Within GGA-PBEsol, Pb2CdTeSe2 (space group C2, monoclinic) (remark: doubtful: it relaxed to a cell whose proportions differ from the given one's by over 8%) is found to have a volume of 28.1 Å³ per atom.
Within GGA-PBEsol, Cd2SnPbAs2Sb2 (space group P1) is found to have a volume of 31.8 Å³ per atom.
Within HSE, TiV3N (space group P4/mmm, tetragonal) is found to have a volume of 12.3 Å³ per atom.
Sr2Zn6In (space group P-3m1) was studied in GGA-PBEsol, where its volume equals 20.5 Å³ per atom.
Hf2Ni (space group I4/mcm, tetragonal) was studied in r²SCAN, where its volume equals 17.7 Å³ per atom. Measurements on it find a volume of 17.95 Å³/atom (diffraction).
Within MACE-MPA-0 (machine-learned potential), Cs2PdSe2 (space group Pbam, orthorhombic) is found to have a volume of 33.9 Å³ per atom.
TiV6Mo5 (space group Cmmm, orthorhombic) was studied in GGA-PBEsol, where its volume equals 14.1 Å³ per atom.
Ba2S5O (space group C2) was studied in r²SCAN (remark: doubtful: it relaxed to a cell whose proportions differ from the given one's by over 8%), where its volume equals 27.9 Å³ per atom.